Simulation summary

1. Ga8As3Sb5 (Amm2), V_{Ga}^× (site 2 of 6), 32-atom host supercell, chemical potentials taken from the elemental phases: r2SCAN+D3(BJ) formation energy 2.7 eV
2. Sb4STe5, 2D form: HISS ionisation energy 5.2 eV
3. Y4AsSe3 (I4/mmm), N_{Se} (site 1 of 2), 1 of 12 replaced: r2SCAN lattice parameter along the a axis 5.732 Å, cell parameter along the c axis 11.46 Å, average distance from the dopant site to its 6 nearest neighbors 2.555 Å, per-atom volume change ΔV/V_0 -2.315 %
4. CoPt2Ni3 (P-3m1), (10-10) surface, 6.8 Å film: PBEsol work function 5.2 eV
5. FrCuO2 (Cmcm): r2SCAN+D4 heat of formation -1.1 eV/atom
6. Y2Sb (I4/mmm): HSE06 (remark: doubtful: it includes the strain energy of another functional's geometry) heat of formation -1.0 eV/atom
7. VB2F8 (C2/m), O_{F} (site 3 of 3), 6.25% O substitution: rMS-RPBEl calculated widest gap in the density of states around E_F 2.132 eV, calculated electronic gap between occupied and empty levels 0.502 eV
8. BaAu4Bi (F-43m): HSE06 heat of formation -0.4 eV/atom
9. RhTeS2 (R-3m): BEEF-vdW (remark: doubtful: it includes the strain energy of another functional's geometry) heat of formation -0.3 eV/atom
10. TiNiGa (P-62m), (10-10) facet, slab thickness = 5.8 Å: PBEsol density of states N(E) averaged over approximately E_F ± 0.2 eV 1.225 states/eV per atom
11. Pd2Au5AgHg (Cm): PET-OMAD-S (machine-learned potential) compression modulus 154 GPa
12. Ba2SeTe (R-3m), Sb substituting for Te, 1 in 7: r2SCAN (remark: doubtful) largest on-site spin moment 0.583 μB
13. Nb2Mo3 (P4/mmm): r2SCAN lattice parameter along the a axis 3.204 Å, cell parameter along the c axis 16.06 Å
14. Bi2Sb4S3Te6 (Cm), 2D form, 2-layer: HISS calculated direct band gap 0.963 eV, hole conductivity effective mass (directional harmonic mean) 0.460 m₀
15. CoPtCu2 (I4/mmm): EAM (force field) single-crystal elastic constant C44 84.35 GPa, polycrystalline Poisson's ratio ν (Hill average) 0.365, longitudinal sound speed in the polycrystalline material 4.306 km/s, v_t (polycrystal) 1.985 km/s, Debye temperature from elastic constants 292.2 K
16. SrAs2Se4 (P1): HSE06 mean atomic volume 30 Å³/atom
17. La2ZnSi (P21/m), (010) surface, 10.3 Å film: r2SCAN work function 2.8 eV
18. LaScMn6Rh6P8 (P-6m2): PET-OMat-S (machine-learned potential) compression modulus 131 GPa
19. monoclinic Ba2TiO4, Hf_{Ti}, 1 of 4 replaced: TM (remark: doubtful: it includes the strain energy of another functional's geometry) substitution energy 0.1 eV
20. V3WIr4 (Imm2): PET-OMat-S (machine-learned potential) Hill-averaged shear modulus G_H 103.1 GPa, E_Hill 275.1 GPa, frequency of the highest optical mode at Γ in the computed cell 301.9 1/cm, mixing enthalpy with respect to Cmmm VIr and Cmmm WIr 10.22 meV per atom, polycrystalline Poisson's ratio ν (Hill average) 0.334, longitudinal sound speed in the polycrystalline material 5.068 km/s
21. Pt9Ge5As (Cmcm), far pair: rev-vdW-DF2 density of states N(E) averaged over approximately E_F ± 0.4 eV 0.395 states/eV per atom
22. Ge2Si3 (I4_1), Li_{i}^×, supercell of 40 atoms, under germanium-rich conditions: LDA (remark: doubtful: it includes the strain energy of another functional's geometry) formation energy 0.0 eV
23. NbV4W5 (P4/mmm): SevenNet-0 (machine-learned potential) mean atomic volume 15 Å³/atom
24. Pd2Ni3PtSi4 (Amm2): r2SCAN density ρ 9.201 g/cc, average nearest-neighbour interatomic distance 2.390 Å, lattice parameter along the a axis 2.840 Å, cell length b 9.356 Å, cell parameter along the c axis 9.458 Å, average nearest-neighbor distance around Ni (CN = 13) 2.637 Å
25. La3Pd3Ag3Al5Ga (Cm), close dopant pair: PBEsol density of states N(E) averaged over approximately E_F ± 0.4 eV 0.662 states/eV per atom, pair association energy (negative favors association) 0.009 eV
26. Au7In3 (P-3c1), Cu_{Au} (next to 7 Au and 3 In), 1 of 42 replaced: PET-MAD-S 1.6 (machine-learned potential) substitution energy 0.1 eV
27. LaNbSi3 (P6_3/mmc): PET-MAD-S 1.6 (machine-learned potential) lowest Γ-point phonon frequency excluding acoustic modes (imaginary reported as negative) 89.71 1/cm
28. Zr6AlAs2, (10-10) film, about 13 Å thick (on the ordered crystal's own axes), with Ti for the outermost Zr: HSE06 work function 3.5 eV
29. Mg5Rh6Bi (Cmmm): r2SCAN+SOC density of states N(E) averaged over approximately E_F ± 0.4 eV 0.359 states/eV per atom
30. NiGe (P4/nmm), Cu_{Ni}, 1 of 16 replaced: HSE06 substitution energy 1.1 eV
31. LiCuIn2Se4 (I-42m), Cd_{In}, 1 of 8 replaced: HSE06 calculated widest gap in the density of states around E_F 1.363 eV, calculated electronic gap between occupied and empty levels 0.000 eV [experiment: undoped LiCuIn2Se4 (alloy, I-42d): band gap = 1.5 eV]
32. MnPdNiAu (I-4m2), Ga substituting for Ni, 1 in 8: PBEsol (remark: doubtful) lattice parameter along the a axis 3.860 Å, cell parameter along the c axis 7.463 Å, average distance from the dopant site to its 12 nearest neighbors 2.728 Å, per-atom volume change ΔV/V_0 0.887 %